Formula & Symmetry & Case & measured & Theory & Remark & Result \\
\hline
YSi2 & P6/mmm & neutral Si vacancy, 24-atom cell, Y-rich & - & PET-MAD-S 1.6 (machine-learned potential) & - & energy of formation -1.39 eV \\
Rb2SbCl6 & Fm-3m & (111) surface, 11.7 Å film & - & DFT-PBEsol & - & D(E) averaged from about 0.2 eV below to about 0.2 eV above E$_{F}$ 0.375 states/eV per atom \\
tin monoxide & - & nanosheet & - & hybrid DFT (HSE06) & - & conduction band minimum below the vacuum level 2.57 eV \\
InBiSb4Se6Te3 & - & sheet & - & PBE+D3(BJ) & doubtful & ionization potential (IP) 5.39 eV \\
CoAl$_{6}$ intermetallic & C2/m, No. 12 & - & - & DFT (r2SCAN) & - & computed band gap E$_{g}$ 0.00 eV \\
zirconium tin sulfide (ZrSnS$_{4}$) & P2/m, No. 10 & nanosheet, 2L & - & hybrid DFT (HSE06) & - & conduction band minimum below the vacuum level 6.15 eV \\
YSc$_{3}$In$_{4}$Al$_{4}$N$_{12}$ & P3m1, No. 156 & - & - & SevenNet-0+D3(BJ) (machine-learned potential) & - & ΔE$_{f}$ -0.98 eV atom⁻¹ \\
Ta$_{2}$V intermetallic & I4/mmm, No. 139 & (1 1 0)-oriented surface, film 11.2 angstroms in thickness & - & DFT-PBE & - & computed band gap E$_{g}$ 0.00 eV \\
indium phosphide & - & (110) thin film, ca. 8 Å thick, outermost phosphorus exchanged for antimony & - & PBE+D3 & - & conduction band minimum below the vacuum level 3.71 eV \\
CsErSe4 & No. 125 & - & - & DFT (r2SCAN) & not the ground state & net magnetic moment μ 0.49 Bohr magnetons per atom \\
SnSiO4 & I-4 & (100) surface, 5.3 Å film & - & HSEsol & - & conduction band minimum below the vacuum level 4.72 eV \\
silicon ditelluride & I$\bar{4}$2d, No. 122 & (1 1 0)-oriented surface, film 15.5 angstroms in thickness & - & PET-MAD-S 1.6 (machine-learned potential) & - & surface energy 0.44 J/m2 \\
BiTeI & P3m1 & neutral I-on-Te antisite, 27-atom cell & BiTeI (trigonal layered ambient-pressure phase, P3m1): band gap = 0.38 eV & PBE+D3 & - & computed largest energy gap near the Fermi level 1.255 eV; computed gap between the highest occupied and lowest unoccupied levels 0.000 eV \\
gamma-TiAl & P4/mmm & (110) surface, 16.0 Å film & - & DFT (r2SCAN) & - & D(E) averaged from about 0.2 eV below to about 0.2 eV above E$_{F}$ 0.899 states/eV per atom \\
KB3H3 & Fm-3m & - & - & SCAN & - & ΔE$_{f}$ -0.35 eV atom⁻¹ \\
calcium copper oxide (CaCu$_{2}$O$_{3}$) & Pmmn, No. 59 & neutral vacant copper site (VCu), 24-atom cell, chemical potentials of the pure elements & - & SevenNet-l3i5 (machine-learned potential) & - & energy of formation 1.06 eV \\
indium aluminum nitride (InAlN$_{2}$) & P3m1, No. 156 & - & Al0.5In0.5N (alloy, wurtzite, P63mc): optical gap = 2.56 eV (film, sputtered on sapphire, degenerate n-type 10^20-10^21 cm-3, Burstein-Moss shifted) & HSE06@PBE & - & computed band gap E$_{g}$ 2.05 eV \\
Li$_{6}$LaYBi$_{4}$ intermetallic & P2/m, No. 10 & germanium-on-bismuth substitution (GeBi) (next to 2 La, 7 Li and 1 Y), 1 out of 8 & - & SevenNet-l3i5 (machine-learned potential) & - & ΔE$_{sub}$ 0.48 eV \\
CdBiS$_{2}$Cl & Pnma, No. 62 & - & volume = 23.76 Å³/atom (293 K, diffraction) & DFT (LDA) & - & V/N 22.8 Å3/atom \\
ZrTi2 & P-6m2 & (11-20) surface, 11.7 Å film & - & DFT-PBEsol & - & surface energy 2.03 J/m2 \\
lithium silver oxide (LiAg$_{3}$O$_{2}$) & Ibam, No. 72 & neutral vacant silver site (VAg) (8-fold site), 24-atom cell, chemical potentials of the pure elements & - & PET-OMat-S (machine-learned potential) & - & energy of formation 0.46 eV \\
Ti$_{7}$CN$_{6}$ & R$\bar{3}$m, No. 166 & - & - & MACE-MPA-0 (machine-learned potential) & - & elastic stiffness constant C$_{44}$ 199.3 GPa; Poisson's ratio (Voigt–Reuss–Hill average) 0.221 \\
scandium aluminum nitride (ScAlN$_{2}$) & P3m1, No. 156 & neutral interstitial copper atom ($\mathrm{Cu_{i}}$), 36-atom cell, chemical potentials of the pure elements & - & PET-OMat-S (machine-learned potential) & - & energy of formation 3.20 eV \\
Sr2ZrTiO6 & Fm-3m & - & - & DFT (r2SCAN) & - & V/N 13.0 Å3/atom \\